compound, space group, functional, result, observed
MgCdB4, Pmma, r2SCAN, reflectance at 589 nm 58.67 %; refractive index at 589 nm 1.480; extinction coefficient at 589 nm 2.859; refractive index at 193 nm 2.667; extinction coefficient at 193 nm 0.998, -
Ru6Al5Ga3, Pm, SevenNet-l3i5 (machine-learned potential), volume 15 Å³ per atom, -
Zr2GeC MAX phase, "P6_3/mmc, No. 194", BEEF-vdW, density of states within about 0.2 eV of the Fermi level 0.382 states/eV per atom, -
Y2PdMn3In4, P-4m2, HSE12, volume 23 Å³ per atom, -
Hg2Pb2SSe3, "P3m1, No. 156", PBEsol, computed band gap 0.3 eV, -
kotulskite (PdTe), "P6_3/mmc, No. 194", mBEEF, density of states within about 0.2 eV of the Fermi level 0.500 states/eV per atom; mean Fermi velocity 6.066 10⁵ m/s, -
C9H3BCl4F2N2, "P-1, No. 2", r2SCAN+D3(BJ), volume 14 Å³ per atom, "volume = 13.74 Å³/atom (90 K, diffraction)"
K4F3Br, "Pmmm, No. 47", LDA, computed smallest direct gap 4.094 eV, -